orthorhombic CuAgAs2S2 (space group Pmn21, #31), -1.5% axial strain along [100] at fixed cross-section by PET-OMAD-S (machine-learned potential) → total energy per atom referenced to zero strain 1.273 meV/atom, uniaxial stress (+ tensile, − compressive) -1.321 GPa
Mg4SSe3 (space group Cc) by GGA-PBE (remark: doubtful: it includes the strain energy of another functional's geometry) → total energy with respect to the Pm-ordered phase 0.558 meV/atom
rhombohedral GST124 (space group R-3m, #166), biaxial ε∥ = -2.4%, (0001) plane by PET-OMat-S (machine-learned potential) → total energy per atom referenced to zero strain 1.996 meV/atom, average in-plane stress (tensile positive) -0.523 GPa
SnSi3C2Ge2 (space group Pm), +2.4% shear strain between [001] and [010] by GFN1-xTB (tight binding) (remark: doubtful: it relaxed to a cell whose proportions differ from the given one's by over 8%) → calculated energy band gap 0.00 eV
orthorhombic sodium selenate (space group Fddd, #70) by GGA-PBE → average volume per atom 14.6 Å³ per atom [experimental value: volume = 13.94 Å³/atom (diffraction)]
monoclinic AlGa3O6 (space group Cm, #8) by HSE → calculated energy band gap 4.63 eV [experimental value: Al0.5Ga1.5O3 (alloy, monoclinic beta, C2/m): band gap = 5.15 eV (film, XPS energy loss onset)]
hexagonal Mo3TiS8 (space group P-6m2, #187) by SCAN → D(E) averaged from about 0.4 eV below to about 0.4 eV above EF 0.113 states/eV per atom
trigonal Cd2SSe (space group P3m1, #156), [0001] axis strained uniaxially by +1% by MACE-MPA-0+D3(BJ) (machine-learned potential) → lowest q = 0 optical phonon frequency ν_opt (minus sign if imaginary) 33.61 1/cm
SrSc2HfO6 (space group Imm2), at 16 GPa by GGA-PBEsol → maximum first-shell Sc–neighbour separation r_max 2.146 Å, relative volume variation -8.647 %
CuPt-ordered GaInSb2 by r²SCAN (remark: without LO-TO splitting) → top zone-centre optical mode 209 1/cm
tetragonal BST50 (space group P4/mmm, #123), biaxial ε∥ = -0.5%, (110) plane by MACE-MPA-0+D3(BJ) (machine-learned potential) → total energy per atom referenced to zero strain 0.733 meV/atom, average in-plane stress (tensile positive) -1.917 GPa
tetragonal Al5Ag3 (space group P4/mmm, #123) by EAM (force field) → incompressibility 101 GPa
tetragonal Bi3Sr2Rb5 (space group I4/mmm, #139) by r²SCAN → ΔEf -0.69 eV per atom
tetragonal Cd5SeTe4 (space group I4/mmm, #139), [110] axis strained uniaxially by -2% by SevenNet-l3i5 (machine-learned potential) → total energy per atom referenced to zero strain 2.135 meV/atom, uniaxial stress (+ tensile, − compressive) -1.272 GPa
B4 magnesia by PW91 → electron effective mass m* 0.35 m_e
Mn2AuIn (space group P4/mmm) by GGA-PBEsol → D(E) averaged from about 0.4 eV below to about 0.4 eV above EF 0.562 states/eV per atom, highest spin moment of any atom 3.414 Bohr magnetons
trigonal SnPb2I6 (space group P3m1, #156) by rev-vdW-DF2 → electron effective mass m* 0.34 m_e
VSnSe4, sheet, +1.5% biaxial strain in its plane by optB86b-vdW → D(E) averaged from about 0.2 eV below to about 0.2 eV above EF 0.505 states/eV per atom, spin polarization around the Fermi energy 57.02 %, highest spin moment of any atom 0.925 Bohr magnetons
monoclinic Sc4Y3N7 (space group Cm, #8) by PET-OMAD-S (machine-learned potential) → G_VRH 135.7 GPa, E_Hill 324.4 GPa, total energy with respect to the C2/m configuration with 48% unlike-atom pairs 2.852 meV/atom, Voigt-Reuss-Hill Poisson ratio ν_VRH 0.195, longitudinal sound velocity vl (polycrystalline) 8.332 km s⁻¹, transverse acoustic velocity vT in polycrystalline form 5.128 km s⁻¹
monoclinic HfVSSe3 (space group Pm, #6) by GGA-PBE (remark: doubtful: it includes the strain energy of another functional's geometry) → ΔEf -1.08 eV per atom
trigonal manganese dichloride (space group P-3m1, #164) by rev-vdW-DF2 (remark: not the ground state) → ΔEf -1.17 eV per atom [experimental value: MnCl2 (R-3m): formation enthalpy = -482 kJ/mol, or -1.67 eV/atom (298 K)]
tetragonal SnTiCa2O6 (space group P4/mmm, #123), under an applied pressure of 6 GPa by r²SCAN (remark: doubtful) → harmonic mean of the directional hole effective masses 1.102 m_e
HZO, freestanding sheet, -1% in-plane uniaxial strain perpendicular to the shortest lattice vector by PET-MAD-S 1.6 (machine-learned potential) → total energy per atom referenced to zero strain 1.519 meV/atom, uniaxial membrane stress (negative in compression) -1.595 N/m
AlFe2B2 MAB phase by GGA-PBEsol → ΔEf -0.46 eV per atom
rhombohedral Ge2Ga2Te5 (space group R3m, #160) by rev-vdW-DF2 → average volume per atom 27.3 Å³ per atom
hexagonal SiPb (space group P63mc, #186) by r²SCAN (remark: doubtful: it includes the strain energy of another functional's geometry) → total energy with respect to the I-4m2 structure -171.8 meV/atom
NiAs-type barium monoxide (space group P63/mmc, #194) by r²SCAN → average volume per atom 20.9 Å³ per atom
TiSn2S6, sheet, -0.75% biaxial strain in its plane by GGA-PBEsol → mean nearest-neighbor separation 2.485 Å, vertical height h between the lowest and highest atoms 2.976 Å, shortest Ti nearest-neighbour distance 2.437 Å, maximum first-shell Ti–neighbour separation r_max 2.461 Å
B2 MnNi, biaxial ε∥ = -1%, (001) plane by GGA-PBE → magnetization M 2.20 μB per atom
tetragonal digallium pentatelluride (space group I4/m, #87) by PET-OMat-S (machine-learned potential) → average volume per atom 34.0 Å³ per atom
cadmium(II) iodide, freestanding sheet, -0.8% in-plane biaxial strain by PBE+D3 → electron affinity (EA) 3.85 eV
tetragonal ZnMgSe2 (space group P4/mmm, #123) by GGA-PBE → lattice constant a 3.848 Å, cell length c 5.446 Å, D_calc 5.099 g cm⁻³, mean nearest-neighbor separation 2.721 Å, shortest Zn nearest-neighbour distance 2.721 Å, maximum first-shell Zn–neighbour separation r_max 2.723 Å